DFT results

RuCo (R-3m); DFT (PBE); magnetic moment per atom: 0.48 Bohr magnetons per atom
Sn<sub>2</sub>PbSi<sub>5</sub> (P-42m); r2SCAN meta-GGA; volume: 25.7 Å3/atom
GaAl<sub>2</sub> (P-3m1), -2.4% biaxial strain in the (0001) plane; PET-OMat-S (machine-learned potential) (remark: without LO-TO splitting); maximum zone-center phonon frequency (no LO-TO splitting): 251 cm^-1
γ-gallium monoselenide (R3m); rVV10; volume: 25.6 Å3/atom [experimental value: GaSe (P63/mmc): volume 24.24 Å³/atom (diffraction)]
Sc<sub>2</sub>InGaO<sub>6</sub> (R3), R3 order with 54% unlike pairs; DFT (PBE); calculated band-gap energy: 3.13 eV
MgZnBr<sub>4</sub> (Cmmm); SevenNet-l3i5 (machine-learned potential); volume: 28.0 Å3/atom
Co3NiSn2 (Amm2); PET-OMat-S (machine-learned potential); lowest optical phonon frequency at Γ (imaginary shown as negative): 56.32 cm^-1
WRuO<sub>4</sub> (Cmmm), +1.2% biaxial strain in the (001) plane; DFT (PBEsol); density of states within about 0.2 eV of the Fermi energy: 0.461 states/eV per atom
Zn<sub>6</sub>MoWN<sub>8</sub> (Pm), +1.5% biaxial strain in the (010) plane; r2SCAN meta-GGA; volume: 12.4 Å3/atom
Cd6S5Se (P3m1); MACE-MPA-0 (machine-learned potential); volume: 26.9 Å3/atom
Cs<sub>2</sub>HfBr<sub>3</sub>I<sub>3</sub> (R3m); WC; orientationally averaged effective hole mass (harmonic average): 0.777 mₑ
InBiSe (P3m1), +1.6% biaxial strain in the (0001) plane; PBE+D3(BJ); density of states within about 0.4 eV of the Fermi energy: 0.527 states/eV per atom
TaSi2CGe2 (P3m1); PET-OMat-S (machine-learned potential); bulk elastic modulus: 102 GPa
Sn2Mo3Ge5 (I-4m2); PET-OMat-S (machine-learned potential); lowest optical phonon frequency at Γ (imaginary shown as negative): -112.8 cm^-1
Zr2SnPtS8, sheet; LAK; IP: 6.72 eV
LuBiAl2O6 (P4/mmm), at 7.5 GPa; HSE06@PBE; calculated band-gap energy: 4.48 eV
CsN2 (I4/mmm); DFT (PBEsol) (remark: without LO-TO splitting); maximum zone-center phonon frequency (no LO-TO splitting): 1978 cm^-1
gallium monophosphide (GaP); PET-OMat-S (machine-learned potential); volume: 20.9 Å3/atom [experimental value: volume 20.24 Å³/atom (diffraction)]
TlFe<sub>5</sub>O<sub>8</sub> (C2/m); PBE+U; largest local spin magnetic moment μ<sub>spin</sub>: 4.290 μ_B
NiRu (Pmm2); r2SCAN meta-GGA (remark: doubtful: it includes the strain energy of another functional's geometry); E<sub>f</sub>: 0.13 eV/atom
SnSi<sub>3</sub>O<sub>8</sub> (C2/m), +0.5% biaxial strain in the (100) plane; WC; average electron effective mass: 0.37 mₑ
diindium trisulfide (In<sub>2</sub>S<sub>3</sub>), two-dimensional crystal, on the lattice of Sb2S3; DFT (PBEsol); orientationally averaged effective hole mass (harmonic average): 0.596 mₑ
Ga<sub>4</sub>Se<sub>3</sub>S (P3m1), -3.6% biaxial strain in the (0001) plane; SevenNet-l3i5+D3(BJ) (machine-learned potential); lowest optical phonon frequency at Γ (imaginary shown as negative): 17.02 cm^-1
rhombohedral BaTiO3 (R3m), +1% biaxial strain in the (0001) plane; rigid-ion Morse (force field) (remark: doubtful); elastic strain energy: 2.927 meV/atom; mean in-plane stress σ<sub>∥</sub> (positive = tensile): 3.605 GPa
MgCd<sub>3</sub>Te<sub>4</sub> (Cm), +1.2% biaxial strain in the (010) plane; DFT (PBEsol); a: 17.11 Å; unit cell dimension b: 4.516 Å; cell parameter along the c axis: 7.993 Å; crystallographic density D<sub>x</sub>: 5.301 g cm⁻³; average distance from each atom to its closest neighbor: 2.804 Å; shortest Cd–neighbor distance in the first coordination shell: 2.809 Å
InAlO<sub>3</sub> (I4/mcm), on the lattice of YAlO3; DFT (PBE); lowest optical phonon frequency at Γ (imaginary shown as negative): -280.7 cm^-1
ReTiMo<sub>2</sub>Te<sub>8</sub> (Pmm2); DFT (PBE); calculated band-gap energy: 0.00 eV
rock-salt TiN (Fm-3m); DFT (PBEsol); bulk elastic modulus: 301 GPa [experimental value: bulk modulus 292 GPa]
Hg<sub>4</sub>SeTe<sub>3</sub> (P-43m), -3.6% uniaxial strain along [111], other dimensions held; PBE0 (remark: doubtful: the step to a band edge, which was taken from another method's bands, may not hold here); calculated minimum vertical band gap: 0.834 eV
lanthanum orthoniobate (LaNbO<sub>4</sub>) (P-4m2); r2SCAN meta-GGA (remark: doubtful); orientationally averaged effective hole mass (harmonic average): 5.934 mₑ
CdHg<sub>4</sub>Te<sub>5</sub> (I-4m2), +0.75% biaxial strain in the (100) plane; DFT (PBE); volume: 37.1 Å3/atom
NbSi4CGe4 (R3m); PET-OMat-S (machine-learned potential) (remark: doubtful: it includes the strain energy of another functional's geometry); E<sub>f</sub>: 0.33 eV/atom